## MoNS (R-3m)
r2SCAN+rVV10 results
average volume per atom: 14 Å3/atom

## ScTi3S4 (P-6m2)
r²SCAN results
average volume per atom: 16 Å3/atom

## Cs4Si4Te3Se7 (Cc)
r2SCAN+rVV10 results
average volume per atom: 36 Å3/atom

## SnTe (R3m)
r2SCAN+rVV10 results
average volume per atom: 32 Å3/atom
measured: SnTe (Fm-3m): volume 31.45 Å³/atom (diffraction)

## double perovskite lanthanum magnesium titanate
r²SCAN results
average volume per atom: 12 Å3/atom
measured: volume 12.10 Å³/atom (diffraction)

## Sc2VC2 (P-3m1)
r²SCAN results
average volume per atom: 13 Å3/atom

## aluminium nitride (AlN) (F-43m)
r2SCAN+rVV10 results
average volume per atom: 10 Å3/atom
measured: AlN (P63mc): volume 10.43 Å³/atom (diffraction)

## diyttrium tritelluride (Y2Te3) (P2/m)
rev-vdW-DF2 results
average volume per atom: 34 Å3/atom

## Cu3Ta7O19 (P-1)
r2SCAN+U results
average volume per atom: 12 Å3/atom

## rock-salt HgSe (Fm-3m)
r²SCAN results
average volume per atom: 24 Å3/atom
measured: HgSe (F-43m): volume 28.15 Å³/atom (diffraction)

## CaBeGe (P63/mmc)
GGA-PBEsol results
average volume per atom: 19 Å3/atom

## Cu2BeO4 (I41/amd)
r2SCAN+U results
average volume per atom: 9 Å3/atom

## KSr3Ti2Ta2O12 (P-4m2)
r²SCAN results
average volume per atom: 12 Å3/atom

## Pb2HfTiO6 (R3)
r²SCAN results
average volume per atom: 17 Å3/atom

## LiLuTaN3 (C2)
HSE results
average volume per atom: 12 Å3/atom

## chalcopyrite CuBSe2
HSEsol results
average volume per atom: 16 Å3/atom